alpha-zirconium (P6_3/mmc), (21-30) surface plane | r2SCAN+D4 | work function: 3.30 eV [experiment: Zr (P63/mmc): work function = 4.2 eV]
rhombohedral Po2Te3 (R-3m) | r2SCAN+rVV10, from the Fermi surface | mean plasma frequency: 10.43 eV
TiWO4 (P21/c), (11-1) surface | r2SCAN+rVV10 | work function: 4.37 eV
tetragonal Hf5ON4 (I4/m), (110) surface plane | DFT-r2SCAN | surface energy: 1.98 J/m²
tetragonal Ag3Pd2Hf (P4/mmm), (111) surface plane | DFT-PBEsol (remark: perhaps lowered by a distortion) | surface energy: 1.51 J/m²
orthorhombic PbSr2RaTe4 (Cmmm), temperature: 600, bands: hse06, doping: 21 | Boltzmann transport at a constant relaxation time (r2SCAN's bands fitted to HSE06's, with spin-orbit coupling) | Seebeck coefficient with 10²¹ holes per cm³ at 600 K from the bands alone: 146 μV/K | conductivity mass with 10²¹ holes per cm³ at 600 K: 1.45 mₑ | complexity factor with 10²¹ holes per cm³ at 600 K: 2.9 | peak power factor with holes at 600 K for 10 fs: 43.3 μW/(cm K²) | peak power factor with holes at 600 K for 10 fs along the best axis: 45.5 μW/(cm K²) | ratio of the best axis's peak power factor with holes at 600 K to the worst axis's at that doping: 1.1
orthorhombic PdZn2O3 (Immm) | r2SCAN+rVV10 | volume: 12.2 Å³ per atom
hexagonal Mg6Ca3Ge2Si3 (P6_3/m) | DFT-r2SCAN | net magnetic moment: 0.00 μB per atom
rhombohedral AlBe16Pd4Li3 (R3m) | DFT-r2SCAN | resistivity at 300 K of a square wire 8 nm wide in r2SCAN, with any correction for spin-orbit coupling: 41.8 μΩ cm | Drude lifetime of the electrons at 300 K in r2SCAN, with any correction for spin-orbit coupling: 19.7 fs | phonon-limited resistivity at 77 K by Ziman's formula in r2SCAN, with any correction for spin-orbit coupling: 0.99 μΩ cm | plasma energy in r2SCAN, with any correction for spin-orbit coupling: 3.74 eV | rise of the phonon-limited resistivity with temperature at 300 K: 0.497 % per K | ratio of the highest to the lowest resistivity by direction in r2SCAN, with any correction for spin-orbit coupling: 1.04
Mg2Zr2(TeO6)(BO3)2 (C2), (10-3) surface | DFT-r2SCAN | surface energy: 1.27 J/m²
Ca3Pd2O6 (C2/c), gap: G0W0, wavelength: 193, period: 100, width: 30, height: 150 | r2SCAN with the gap of G0W0@r2SCAN, with independent particles | film's refractive index n at 193 nm: 2.24 | film's extinction coefficient k at 193 nm: 1.05
cubic Hf12CaLi3N16 (Im-3m) | r2SCAN, for the best-conducting or the mean polarisation | energy of the lowest plasmon for the best-conducting or the mean polarisation: 1.94 eV
tetragonal CaSiAs2 (I-42d) | DFT-r2SCAN | net magnetic moment: 0.00 μB per atom
monoclinic SnMnCu2O4 (P2/m) | DFT-r2SCAN | net magnetic moment: 0.00 μB per atom
Hf2Te3 (R-3) | r2SCAN+rVV10 | density: 8.91 g/cm³ | energy above competing phases: 11 meV/atom | cohesive energy: 5.08 eV/atom | states at Fermi level: 0.37 per eV per atom
orthorhombic Y3Sb2Te (Immm) | r2SCAN+rVV10 | net magnetic moment: 0.00 μB per atom
Cs2SnGe (I-4c2), (110) surface | DFT-r2SCAN | surface energy: 0.23 J/m²
orthorhombic TcReB4 (Pmma) | DFT-r2SCAN | density: 10.04 g/cm³ | energy above competing phases: -3 meV/atom | cohesive energy: 6.90 eV/atom | states at Fermi level: 0.20 per eV per atom
rhombohedral NaIO3 (sodium iodate) (R3c) | DFT-r2SCAN | formation energy: -0.92 eV per atom [experiment: NaIO3 (Pnma): formation enthalpy = -481.8 kJ/mol, or -0.9987 eV/atom (298.15 K, National Bureau of Standards evaluation of thermochemical measurements)]
triclinic GaAl(H2S)BrCl5·H2O (P1) | r2SCAN+rVV10 | formation energy: -1.19 eV per atom
orthorhombic VAgCs2Se4 (Fddd) | r2SCAN+rVV10 | calculated band gap: 1.33 eV
hexagonal Al6Ga3Co2Sr (P6/mmm), (20-21) surface plane, treated as non-magnetic | DFT-r2SCAN | surface energy: 1.24 J/m²
cubic Pd6IrGe (Fm-3m) | DFT-r2SCAN | density: 12.74 g/cm³ | energy above competing phases: 132 meV/atom | cohesive energy: 4.54 eV/atom | states at Fermi level: 0.83 per eV per atom
tetragonal TiS (titanium(II) sulfide) (I4_1md) | DFT-r2SCAN | formation energy: -1.64 eV per atom [experiment: TiS (P63/mmc): formation enthalpy = -65 kcal/mol, or -1.41 eV/atom (298 K)]
monoclinic Sc5Cu9Se12 (Cm) | r2SCAN+rVV10 | formation energy: -1.00 eV per atom
niningerite (magnesium sulphide) | DFT-r2SCAN | volume: 17.5 Å³ per atom [experiment: volume = 17.61 Å³/atom (diffraction)]
rhombohedral Au3PdH (R-3m) | DFT-r2SCAN | root-mean-square Fermi velocity: 11.28 10⁵ m/s | plasma frequency along a: 7.88 eV | plasma frequency along b: 7.88 eV | plasma frequency along c: 7.21 eV
hexagonal Ga2S (gallium subsulfide) (P6_3/mmc) | r2SCAN+rVV10 | density: 5.15 g/cm³ | energy above competing phases: 319 meV/atom | cohesive energy: 3.24 eV/atom | states at Fermi level: 0.24 per eV per atom [experiment: Ga2S (hexagonal): density = 4.2 g/cm³]
rhombohedral Ni3GeO6 (R3) | r2SCAN+U | formation energy: -1.31 eV per atom
rhombohedral Al9In6Ca5 (R-3m) | DFT-r2SCAN | width of the hyperbolic range of photon energy: 0.00 eV | chroma C*: 1 | lightness L*: 92 | redness a*: -1 | yellowness b*: 1 | least plasma energy over polarisations: 5.07 eV
monoclinic Cr12O17 (C2) | r2SCAN+U | formation energy: -2.26 eV per atom
triclinic Al7O23P5 (P1) | DFT-r2SCAN | density: 2.27 g/cm³ | energy above competing phases: 54 meV/atom | cohesive energy: 5.94 eV/atom